According to PBEsol+U, CuV2O6 (P-1) has a highest spin magnetic moment among all atomic sites of 0.652 Bohr magnetons. Experiment gives it an ordered moment of 0.72 μB (for Cu, assuming one of two possible magnetic structures, extrapolated to 0 K, by neutron diffraction, on a powder).

At the DFT (PBE) level, the (100) surface of Sr2HfRuO6 (I4/m) (8.5 Å film) (remark: doubtful: differences from other cells or methods may come from unequal k-meshes, smearings or other settings) shows a highest spin magnetic moment among all atomic sites of 1.039 Bohr magnetons.

According to DFT (PBEsol), a neutral Al vacancy defect (Vac(Al)) in trigonal GaAlN₂ (#156) (supercell of 36 atoms) has a highest spin magnetic moment among all atomic sites of 0.448 Bohr magnetons.

At the hybrid DFT (HSE06) level, neutral Al on the Sb site (Al(Sb)) in zinc blende AlSb (supercell of 32 atoms) shows a highest spin magnetic moment among all atomic sites of 0.115 Bohr magnetons.

According to DFT (PBE), C at the N position (C(N)) (site 7 of 8) in monoclinic Si₅GeN₈ (#6) (substitution level 1/24) (remark: doubtful) has a highest spin magnetic moment among all atomic sites of 0.227 Bohr magnetons.

According to DFT (r2SCAN), a neutral C vacancy defect (Vac(C)) in trigonal Cs₂PtC₂ (#164) (supercell of 30 atoms) (remark: doubtful) has a highest spin magnetic moment among all atomic sites of 0.594 Bohr magnetons.

According to DFT (PBE), ErVO4 (I41/amd) has a highest spin magnetic moment among all atomic sites of 2.872 Bohr magnetons.

At the DFT (LDA) level, C at the N position (C(N)) in willemite-II Si₃N₄ (#220) (substitution level 1/16) shows a highest spin magnetic moment among all atomic sites of 0.662 Bohr magnetons.

At the hybrid DFT (HSE06) level, the (110) surface of CrTaO4 (I41md) (9.3 Å film) shows a highest spin magnetic moment among all atomic sites of 2.418 Bohr magnetons.

According to optB88-vdW+U, LiHFePO5 (P-1) (remark: not the ground state) has a highest spin magnetic moment among all atomic sites of 4.354 Bohr magnetons.

According to r2SCAN+D3(BJ), Bi at the Si position (Bi(Si)) in 2H-SiC (#186) (substitution level 1/18) has a highest spin magnetic moment among all atomic sites of 0.082 Bohr magnetons.

At the DFT (PBEsol) level, Cu at the Ni position (Cu(Ni)) (site 2 of 2) in trigonal Co₂NiAg (#156) (dopant: Cu, 25%) shows a highest spin magnetic moment among all atomic sites of 1.748 Bohr magnetons.

According to DFT (LDA), a neutral Ge vacancy defect (Vac(Ge)) (next to 2 Ge and 2 Si) in monoclinic Ge₅Si (#8) (supercell of 30 atoms) has a highest spin magnetic moment among all atomic sites of 0.002 Bohr magnetons.

According to DFT (PBE), the hexagonal RhCu(112̄0) surface (#187) (4.0 Å thin film) (remark: doubtful) has a highest spin magnetic moment among all atomic sites of 0.002 Bohr magnetons and a spin polarization near the Fermi level of -2.64 %.

According to DFT (PBEsol), hausmannite (Mn₃O₄) has a highest spin magnetic moment among all atomic sites of 3.580 Bohr magnetons. In the lab, it shows an ordered moment of 3.05 μB (hausmannite, for Mn, 29 K, octahedral B site).

According to DFT (PBEsol), the orthorhombic Li₂VAlO₄(100) surface (#59) (10.1 Å thin film) has a highest spin magnetic moment among all atomic sites of 1.395 Bohr magnetons.

At the DFT (PBE) level, tetragonal MnFeNi₂ (#123) shows a highest spin magnetic moment among all atomic sites of 3.385 Bohr magnetons.

According to DFT (PBE), the rhombohedral CuCrS₂(112̄0) surface (#160) (3.5 Å thin film) has a highest spin magnetic moment among all atomic sites of 2.756 Bohr magnetons.

At the DFT (PBE) level, triclinic TiVP₄O₁₄ (#1) shows a highest spin magnetic moment among all atomic sites of 0.787 Bohr magnetons and a mixing energy relative to VP₂O₇ and TiP₂O₇ in the P21 structure of 1.156 meV/atom.

At the DFT (LDA) level, tetragonal Sr₂TiMnO₆ (#123) (remark: not the ground state) shows a highest spin magnetic moment among all atomic sites of 2.490 Bohr magnetons.

According to DFT (r2SCAN), N substituting for O (site 2 of 4) in SrPbTi2O6 (Pmm2) (8.33% N) (remark: doubtful) has a highest spin magnetic moment among all atomic sites of 0.492 Bohr magnetons.

At the DFT (PBE) level, rhombohedral ScBiFe₂O₆ (#146) (remark: not the ground state) shows a highest spin magnetic moment among all atomic sites of 3.689 Bohr magnetons.

According to r2SCAN+rVV10, rhombohedral InSbNi₂O₆ (#146) (remark: not the ground state) has a highest spin magnetic moment among all atomic sites of 1.677 Bohr magnetons. Experiment gives it an ordered moment of 1.89 μB (trigonal corundum-related Ni3TeO6 type, for Ni, 1.7 K, neutron powder diffraction).

At the r2SCAN+rVV10 level, rhombohedral CrSiTe₃ (#148) shows a highest spin magnetic moment among all atomic sites of 3.360 Bohr magnetons. Experiment gives it an ordered moment of 2.86 μB (layered rhombohedral, single crystal, for Cr, 2 K, dc magnetization).

At the RPBE level, monoclinic MgMnSeTe (#6) shows a highest spin magnetic moment among all atomic sites of 4.479 Bohr magnetons.

According to DFT (PBE), a neutral Ta-on-Y antisite in M'-YTaO4 (P2/c) (24-atom cell) (remark: doubtful) has a highest spin magnetic moment among all atomic sites of 0.501 Bohr magnetons.

At the DFT (PBE) level, LiGdOS (P4/nmm) (under -0.5% of biaxial strain in the (001) plane (on the ordered crystal's own axes)) shows a highest spin magnetic moment among all atomic sites of 6.770 Bohr magnetons.

At the BLYP level, tetragonal V₂CoNiSi₂ (#115) shows a highest spin magnetic moment among all atomic sites of 0.425 Bohr magnetons.

According to BLYP, cubic Li₆VCl₈ (#225) has a highest spin magnetic moment among all atomic sites of 2.437 Bohr magnetons.

At the rSCAN level, a sheet of CdMnCl4 shows a highest spin magnetic moment among all atomic sites of 4.420 Bohr magnetons.

According to DFT (PBE), Sn at the Sb position (Sn(Sb)) in a sheet of Sb₂Se₃ (substitution level 1/14) has a highest spin magnetic moment among all atomic sites of 0.145 Bohr magnetons.

At the DFT (PBE) level, monoclinic Cd₂Mn₃Te₅ (#8) (remark: not the ground state) shows a highest spin magnetic moment among all atomic sites of 4.811 Bohr magnetons.